Crystal	Symmetry	System	Functional	Volume per atom [Å3/atom]	measured
In4GaP2Sb3	R3m	-2% biaxial strain in the (0001) plane	TM	28.6	-
tetragonal Zr2ZnAl	I4/mmm	-	TM	18.5	-
cubic Y6SnGeC2	Fm-3m	-	PBEsol	22.1	-
orthorhombic Bi2S2BrCl	Pmm2	-	rVV10	29.8	-
monoclinic magnesium metastannate	P21/m	-	optB88-vdW	13.9	-
Co3GeAl2	P4/mmm	-	HSE06	11.6	-
monoclinic CdZn3Se3Te	Cm	uniaxial [001] strain of -3%	PBEsol	24.8	-
CsCl-type PdLi	Pm-3m	-	optB88-vdW	13.3	volume 13.31 Å³/atom (diffraction)
SbAs5P6	P31m	-	r²SCAN+D4	24.1	-
trigonal LiSnP	P3m1	-	rev-vdW-DF2	22.5	-
monoclinic Ca4PCl5	C2/m	uniaxial [100] strain of -1%	WC	26.9	-
monoclinic Cs2Zn2SnTe4	C2/m	-	PBEsol+U	34.6	-